r2SCAN+rVV10 predicts that BaYB₁₂ [P4/mmm] has a volume of 10.3 Å³/atom.
r²SCAN predicts that RaGe [P2₁2₁2₁] has a volume of 35.9 Å³/atom.
r²SCAN predicts that YBiOS₂ [P4/nmm] has a volume of 21.6 Å³/atom.
PBEsol gives CaZr₂₀Nb₆N₂₇ [Fm3̄m] a volume of 11.5 Å³/atom.
r²SCAN predicts that Cu₆Au₃BeZn₅ [Imm2] has a volume of 13.2 Å³/atom.
HSE06 predicts that distrontium stannate (Sr₂SnO₄) [P4₂/ncm] has a volume of 14.8 Å³/atom.
r2SCAN+rVV10 predicts that Cu₂Bi₄Te [R3̄m] has a volume of 29.8 Å³/atom.
PBEsol gives Ti₅TaAlSnO [Pmn2₁] a volume of 15.4 Å³/atom.
r²SCAN predicts that Sr₂MnTaO₆ [I4/m] has a volume of 12.5 Å³/atom.
r²SCAN predicts that Ta₁₅CuC₈ [P3m1] (nonmagnetic calculation) has a volume of 13.7 Å³/atom.
r2SCAN+rVV10 predicts that Ni₇PdGa₁₆S₃₂ [C2/m] has a volume of 19.5 Å³/atom.
r²SCAN gives Mg₁₃Al₂O₁₆ [C2/m] a volume of 9.3 Å³/atom.
PBEsol predicts that Ba4Cu5Ag [Amm2] has a volume of 27.3 Å³/atom.
r2SCAN+rVV10 predicts that BiSnSe₃ [P2₁/m] has a volume of 27.7 Å³/atom.
r2SCAN+rVV10 gives rhombohedral antimony(III) selenide a volume of 27.2 Å³/atom. Experimentally, Sb2Se3 (Pnma) has a volume of 27.09 Å³/atom (diffraction).
r²SCAN gives tetragonal potassium hexafluoroantimonate(V) [P4₂/mcm] a volume of 16.6 Å³/atom.
r2SCAN+rVV10 predicts that TlGaTe2 [C2/c] has a volume of 33.1 Å³/atom. In the lab, TlGaTe2 (I4/mcm) shows a volume of 30.48 Å³/atom (diffraction).
HSE06 gives CuTaO₃ [C2/m] a volume of 14.1 Å³/atom.
r²SCAN predicts that Zr₄TlC₃Sb [R3m] has a volume of 17.1 Å³/atom.
r²SCAN predicts that Zn₃Ge₇P₆ [P4̄2m] has a volume of 20.6 Å³/atom.
r²SCAN gives GdSn₂V₈SbO₂₈ [P1̄] a volume of 17.4 Å³/atom.
r²SCAN predicts that cubic yttrium(III) oxide [Ia3̄] has a volume of 14.9 Å³/atom. Measurements on it find a volume of 14.87 Å³/atom (diffraction).
r²SCAN predicts that NaZr₄Al₃C₅Sb₂ [P6̄m2] has a volume of 15.4 Å³/atom.
r²SCAN gives Li₂SrRuSi [P4/nmm] a volume of 22.6 Å³/atom.
r²SCAN predicts that Rh₃Al₂ [I4/mmm] has a volume of 13.4 Å³/atom.
r²SCAN gives YIr₂ [P6₃/mmc] a volume of 17.8 Å³/atom. Measurements on YIr2 (Fd-3m) find a volume of 17.75 Å³/atom (diffraction).
r²SCAN gives CsLa₂₄O₃₆ [C2/m] a volume of 19.2 Å³/atom.
r²SCAN predicts that La₃MnW₅ReO₂₄ [P1] has a volume of 14.7 Å³/atom.
HSEsol predicts that MgPH [Ama2] has a volume of 17.2 Å³/atom.
r²SCAN gives ScCo2Si2 [I4/mmm] a volume of 13.4 Å³/atom.
HSE06 gives ScGaO3 [C2/m] a volume of 11.8 Å³/atom.
r2SCAN+rVV10 predicts that AgCd₄InTe₂Se₄ [C2] has a volume of 30.1 Å³/atom.